{"compound": "HgZnSe2", "space_group": "P3m1", "system": "-2.4% uniaxial strain along [1-100]", "method": "PW91", "calculated band gap [eV]": 0.0}
{"compound": "CdS (cadmium sulfide)", "space_group": "Cmcm, no. 63", "measured": "CdS (P63mc): band gap = 2.42 eV", "method": "vdW-DF2", "remark": "doubtful: the gap is so narrow that the bands may be crossed or inverted", "calculated band gap [eV]": 0.0}
{"compound": "MoSeTe", "space_group": "P-6m2", "system": "-1% biaxial strain in the (0001) plane", "method": "GW (G₀W₀@PBE)", "remark": "doubtful", "calculated band gap [eV]": 0.9}
{"compound": "AuAl", "space_group": "Pm-3m", "measured": "AuAl (phase not stated): band gap = 0 eV (metallic, no gap)", "method": "DFT-r2SCAN", "calculated band gap [eV]": 0.0}
{"compound": "Au7Zn", "space_group": "P2/m", "system": "+0.75% uniaxial strain along [010]", "method": "DFT-PBE", "calculated band gap [eV]": 0.0}
{"compound": "SnGeTe2", "space_group": "R-3m", "method": "DFT (LDA)", "remark": "doubtful: the gap is so narrow that the bands may be crossed or inverted", "calculated band gap [eV]": 0.1}
{"compound": "HfMn2V", "space_group": "Fm-3m, no. 225", "method": "DFT-PBE", "calculated band gap [eV]": 0.0}
{"compound": "AgSe2NbO7", "space_group": "Cmcm, no. 63", "measured": "band gap = 3.12 eV (powder, 295 K, diffuse reflectance)", "method": "B3LYP", "calculated band gap [eV]": 3.1}
{"compound": "Cs2Pb2Cl3I3", "space_group": "P-4m2", "system": "at 1.5 GPa", "method": "PBE+D3(BJ)", "calculated band gap [eV]": 1.6}
{"compound": "B1 aluminum nitride", "measured": "AlN (phase not stated): band gap = 6.2 eV (extrapolated to 0 K, Varshni fit)", "method": "DFT-HSE06", "calculated band gap [eV]": 6.0}
{"compound": "FeNi", "space_group": "P-6m2, no. 187", "system": "+4.5% shear strain between [1-100] and [0001]", "method": "DFT-PBE", "calculated band gap [eV]": 0.0}
{"compound": "MgCrO4 (magnesium chromate)", "space_group": "Cmcm, no. 63", "method": "r2SCAN0", "calculated band gap [eV]": 4.7}
{"compound": "GeSiN2O", "space_group": "P21", "method": "HSE06+D3(BJ)", "calculated band gap [eV]": 5.4}
{"compound": "B2 cesium chloride", "system": "-1.5% biaxial strain in the (111) plane", "measured": "unstrained CsCl (Pm-3m): band gap = 8.3 eV", "method": "GW (G₀W₀@PBE)", "calculated band gap [eV]": 7.9}
{"compound": "Ti2NbTa2C5", "space_group": "R3m", "method": "optB88-vdW", "calculated band gap [eV]": 0.0}
{"compound": "Sn2S3Se", "space_group": "P3m1, no. 156", "method": "PBE+D3(BJ)", "calculated band gap [eV]": 0.6}